- Ga2AlN3 (gallium aluminum nitride) (I-4m2), biaxially strained by -0.5% in the (001) plane: DFT (PBEsol) volume 11 Å³/atom
- Ga2BP3 (P3m1): PET-OMAD-S (machine-learned potential) volume 17 Å³/atom
- KCdBi intermetallic (P4/nmm): DFT (PBEsol) volume 33 Å³/atom
- Hf3SiN4 (Pm-3m): PET-OMat-S (machine-learned potential) volume 12 Å³/atom
- Cu3Au-type InPt3: r2SCAN meta-GGA volume 16 Å³/atom [measured: volume = 15.86 Å³/atom (diffraction)]
- Li (Im-3m), -0.75% biaxial strain in the (111) plane: DFT-LDA volume 18 Å³/atom [measured: unstrained Li (Im-3m): volume = 21.05 Å³/atom (20 K, diffraction)]
- GaYN2 (gallium yttrium nitride) (P-4m2): LAK volume 15 Å³/atom
- CaZn2Sb2 (calcium zinc antimonide) (P-3m1), at p = 1 GPa: r2SCAN meta-GGA volume 25 Å³/atom [measured: CaZn2Sb2 (P-3m1) at ambient pressure: volume = 25.50 Å³/atom (diffraction)]